## TlLi2I3 (P-4m2, #115)
DFT-PBEsol results
hole effective mass mh* harmonically averaged over directions: 0.825 m_0
shear modulus (VRH average): 5.95 GPa
Young's modulus (Voigt–Reuss–Hill average): 16.10 GPa
C11: 31.02 GPa
C12: 9.56 GPa

## In2GaPBi2 (P3m1, #156)
DFT-PBEsol results
remark: metallic, and in good metals electrons carry most of the heat; the lattice part leaves out scattering by electrons, so may be too high
lowest zone-centre optic mode frequency (negative when imaginary): 23.13 cm⁻¹
mean κ_lat (T = 300 K): 2.264 W m⁻¹ K⁻¹
phonon thermal conductivity κph in the plane normal to c at 300 K: 2.575 W m⁻¹ K⁻¹
mean κ_lat of the monoisotopic crystal at T = 300 K: 2.267 W m⁻¹ K⁻¹

## Pd2CoNi (C2/m)
SevenNet-l3i5 (machine-learned potential) results
shear modulus (VRH average): 64.98 GPa
Young's modulus (Voigt–Reuss–Hill average): 173.0 GPa
polycrystalline Poisson's ratio ν (Hill average): 0.331
longitudinal sound velocity vl (polycrystalline): 5.039 km/s
S-wave velocity of the polycrystalline material: 2.532 km/s
ΘD (elastic): 354.8 K

## Au2CuTa4 (Cmmm, #65), on the lattice of Ta4CuNi2
DFT-r2SCAN results
near-Fermi-level density of states (DOS, window half-width ≈ 0.2 eV): 0.589 states/eV per atom

## 1T-stannic sulfide, at 3 GPa
rev-vdW-DF2 results
lowest zone-centre optic mode frequency (negative when imaginary): 203.7 cm⁻¹
mean κ_lat (T = 300 K): 10.41 W m⁻¹ K⁻¹
phonon thermal conductivity κph in the plane normal to c at 300 K: 13.68 W m⁻¹ K⁻¹
mean κ_lat of the monoisotopic crystal at T = 300 K: 10.72 W m⁻¹ K⁻¹
measured: SnS2 (P-3m1): thermal conductivity = 3.45 W/(m K) (nanostructure, 16 nm, in the basal plane, 295 K, microfabricated thermoelectric measurement platform)

## Rb2NaZrOF5 (I4mm)
DFT-r2SCAN results
lowest zone-centre optic mode frequency (negative when imaginary): 36.67 cm⁻¹
⟨ε∞⟩: 2.241
directionally averaged long-wavelength refractive index: 1.497
ne − no: 0.044

## ZrSi4C5 (I-4, #82)
DFT-r2SCAN results
hole effective mass mh* harmonically averaged over directions: 1.290 m_0

## Sc4SbTe4 (C2/m), -3% uniaxial strain along [001]
DFT-r2SCAN results
longest Te bond length in the first coordination shell: 2.959 Å
mean lateral strain ε_lat: 0.811 %